Computed values

DFT (LDA) predicts that orthorhombic Sb₄Ga₂PNAs₄ (No. 21) has an electronic DOS in a window of about ±0.4 eV centered on the Fermi energy of 0.445 states/eV per atom.
PET-OMat-S (machine-learned potential) gives NiO (Fm-3m) (remark: not the ground state) a bulk modulus K of 178 GPa. In experiments on NiO (Fm-3m), the bulk modulus is 199 GPa (powder, high-pressure X-ray diffraction).